DFT results

CsAgBr2 (space group I-4m2)
functional: HSE06 under pressure (with r2SCAN+rVV10's cells and pressures)
least direct HSE06 gap's slope with the logarithm of the volume: -1.70 eV

TaIrP (space group Pnma)
functional: r2SCAN
energy of formation: -0.7 eV/atom

K2Ti6O12S (space group C2/m)
functional: r2SCAN+rVV10, under hydrostatic pressure
bulk modulus under hydrostatic pressure: 39 GPa

GdNi (space group Cmcm)
functional: r2SCAN
volume: 20 Å³/atom
experiment: volume 20.66 Å³/atom (diffraction)